Computed values

Q: What does MACE-MPA-0 (machine-learned potential) give for LaCeBr6 (P-6, #174) (+1.5% uniaxial strain along [0001])?
A: The volume is 32 Å³ per atom.

Task: estimate the SevenNet-0 (machine-learned potential) result for NaLiAs2F12 (R-3m, #166).
Answer: volume 15 Å³ per atom

Q: What does DFT-PBE give for Si2GeSn (R3m, #160)?
A: The volume is 25 Å³ per atom.

When unstrained ZrN (Fm-3m) is measured, the volume is 11.99 Å³/atom (diffraction).
Q: What does MACE-MPA-0 (machine-learned potential) give for cubic zirconium mononitride (+0.75% uniaxial strain along [001])?
A: The volume is 12 Å³ per atom.

As measured, Si3N4 (P63/m) at ambient pressure has a volume of 10.39 Å³/atom (200 K, diffraction).
Task: estimate the CHGNet 0.3.0 (machine-learned potential) result for beta-silicon nitride (at 9 GPa).
Answer: volume 10 Å³ per atom

Experiment gives Mg (P63/mmc) at ambient pressure a volume of 23.79 Å³/atom (diffraction).
Q: What does RPBE+D3 give for hexagonal close-packed magnesium metal (at 2 GPa)?
A: The volume is 22 Å³ per atom.

Q: What does CHGNet 0.3.0 (machine-learned potential) give for Zn2TeSe (P-6m2, #187) (at 3 GPa)?
A: The volume is 26 Å³ per atom.

Q: What does SevenNet-l3i5+D3(BJ) (machine-learned potential) give for Zr2SiN4 (Pm, #6) (remark: doubtful: it relaxed to a cell whose proportions differ from the given one's by over 8%)?
A: The volume is 14 Å³ per atom.

Q: What does DFT-PBE give for NbCu (P6_3/mmc, #194)?
A: The volume is 17 Å³ per atom.

Q: What does DFT-PBEsol give for NaLa2FeO6 (R-3, #148)?
A: The volume is 12 Å³ per atom.

Q: What does PET-MAD-S 1.6 (machine-learned potential) give for NaCsGeCl6 (F-43m)?
A: The volume is 30 Å³ per atom.

Q: What does DFT-PBE give for Al4P2AsSb (Pm, #6)?
A: The volume is 24 Å³ per atom.